DFT results

We ran RPBE on Nb2AlC MAX phase (P63/mmc) and found that its elastic constant C33 is 283 GPa, its elastic constant C44 is 134 GPa and its elastic constant C66 is 108 GPa. When tetragonal Cu2CeSi2 (I4/mmm) is calculated with DFT-PBE, the elastic constant C33 is 189 GPa, the elastic constant C44 is 91.9 GPa and the elastic constant C66 is 66.1 GPa. When rhombohedral manganese bismuth telluride (R-3m) is calculated with r2SCAN+D3 (remark: D3 may have made this false), the elastic constant C33 is 37.0 GPa, the elastic constant C44 is 18.1 GPa and the elastic constant C66 is 23.9 GPa. We ran revPBE on AlB2-type zirconium diboride and found that its elastic constant C33 is 419 GPa, its elastic constant C44 is 243 GPa and its elastic constant C66 is 247 GPa. When it is measured, the C33 is 436 GPa (single crystal, 300 K, rectangular parallelepiped resonance), the C44 is 247.5 GPa (single crystal, 300 K) and the C66 is 255.4 GPa (single crystal, 300 K, rectangular parallelepiped resonance). We ran revTPSS on rock-salt ytterbium monoselenide and found that its elastic constant C33 is 162 GPa, its elastic constant C44 is 29.9 GPa and its elastic constant C66 is 29.9 GPa. When NaMnF3 (Pnma) is calculated with BEEF-vdW, the elastic constant C33 is 88.4 GPa, the elastic constant C44 is 23.1 GPa and the elastic constant C66 is 25.0 GPa. We ran vdW-DF2 on perovskite potassium magnesium fluoride (Pm-3m) and found that its elastic constant C33 is 130 GPa, its elastic constant C44 is 45.9 GPa and its elastic constant C66 is 45.9 GPa. In the lab, it shows a C44 of 50 GPa (298 K, ultrasonic pulse superposition). We ran r2SCAN+rVV10 on NaCl-type hafnium carbide and found that its elastic constant C33 is 534 GPa, its elastic constant C44 is 189 GPa and its elastic constant C66 is 189 GPa. As measured, it has a C44 of 180 GPa (B1 NaCl, 298 K). When hcp cobalt (P6_3/mmc) is calculated with BEEF-vdW, the elastic constant C33 is 383 GPa, the elastic constant C44 is 89.7 GPa and the elastic constant C66 is 87.2 GPa. Experiment gives it a C33 of 358.1 GPa (single crystal, 300 K), a C44 of 76 GPa (hexagonal, 298 K) and a C66 of 71 GPa (hexagonal, single crystal). When R-phase bismuth ferrite is calculated with r2SCAN+D4, the elastic constant C33 is 158 GPa, the elastic constant C44 is 36.2 GPa and the elastic constant C66 is 51.6 GPa. In the lab, it shows a C44 of 40 GPa (by acoustic pump-probe spectroscopy, on a single crystal). When kieserite-type FeSO4·H2O is calculated with DFT (LDA), the elastic constant C33 is 78.5 GPa, the elastic constant C44 is 29.9 GPa and the elastic constant C66 is 24.0 GPa. When L12 Rh3Zr is calculated with vdW-DF-cx, the elastic constant C33 is 352 GPa, the elastic constant C44 is 159 GPa and the elastic constant C66 is 159 GPa.